Simulation summary

crystal & symmetry & system & method & remark & result & measured \\
\hline
R8 Si & R-3 & Ge substituting for Si (site 2 of 2), 1 in 32 & HSE06 & - & calculated largest spacing between adjacent energy levels near the Fermi level 0.292 eV; calculated energy separation between the highest filled and lowest empty states 0.292 eV & undoped Si (diamond cubic, Fd-3m): band gap 1.1 eV \\
hexagonal BiPd$_{2}$Sb(11$\bar{2}$0) surface & P$\bar{6}$m2 & 6.3 Å thin film & r²SCAN+rVV10 & doubtful: it includes the strain energy of another functional's geometry & γ$_{surf}$ 1.01 J/m^2 & - \\
rhombohedral TaCrC$_{2}$(10$\bar{1}$0) surface & R$\bar{3}$m & 3.6 Å thin film & PBEsol & - & γ$_{surf}$ 2.69 J/m^2 & - \\
trigonal ordered Cd$_{0.5}$Hg$_{0.5}$Se(11$\bar{2}$0) surface & P3m1 & 4.3 Å thin film & PBEsol & - & γ$_{surf}$ 0.21 J/m^2 & - \\
Ti2NbN3 & I4/mmm & neutral Nb vacancy, 30-atom cell, from the pure elements & SevenNet-l3i5 (machine-learned potential) & - & ΔE$_{f}$ 0.96 eV & - \\
IrCoNiAl3 & P4mm & neutral Ir-on-Co antisite, 24-atom cell, from the pure elements & PBEsol & - & ΔE$_{f}$ -0.62 eV & - \\
h-magnesia(11$\bar{2}$0) surface & P6$_{3}$/mmc & 7.0 Å thin film & rigid-ion Morse (force field) & - & γ$_{surf}$ 1.17 J/m^2 & MgO (Fm-3m): mean surface energy 1 J/m² (298 K, in vacuum) \\
Pt4TeSSe6 & Pm & - & LDA & - & calculated band-gap energy 0.00 eV & - \\
hexagonal MoZrN$_{2}$(11$\bar{2}$0) surface & P$\bar{6}$m2 & 4.5 Å thin film & PBEsol & - & average nearest-neighbor distance 2.039 angstrom; slab thickness between the outermost nuclei 3.033 angstrom; minimum interatomic distance 2.008 angstrom & - \\
rhombohedral ZnPbS$_{2}$(11$\bar{2}$0) surface & R3m & 5.8 Å thin film & PBEsol & - & E$_{vac}$ − E$_{CBM}$ 3.70 eV & - \\
orthorhombic NiFe$_{3}$(010) surface & Cmmm & 3.9 Å thin film & PBEsol & - & average nearest-neighbor distance 2.375 angstrom; slab thickness between the outermost nuclei 1.914 angstrom; minimum interatomic distance 2.327 angstrom & - \\
rhombohedral AlCu$_{2}$Ag$_{2}$ & R3m & $\mathrm{Si_{Al}}$, 14.3% Si substitution & PBE & - & density of states within about 0.4 eV of the Fermi energy 0.287 states/eV per atom & - \\
rhombohedral B$_{2}$NP(11$\bar{2}$0) surface & R3m & 5.8 Å thin film & HSEsol & - & calculated smallest direct gap 2.027 eV & - \\
monoclinic ordered BiScS$_{1.5}$Te$_{1.5}$ & Cm & - & PBE+D3(BJ) & - & V/N 26.9 Å³ per atom & - \\
orthorhombic ordered Si$_{0.5}$Ge$_{0.5}$C$_{7}$ & Imm2 & - & GLLB-SC & - & electron band mass 0.61 m_0 & - \\
monoclinic Ga$_{2}$In$_{4}$P$_{3}$As$_{3}$ & Cm & - & MACE-MPA-0 (machine-learned potential) & - & polycrystalline transverse sound velocity 2.378 km s⁻¹; θ$_{D}$ from the mean sound velocity 267.0 K & - \\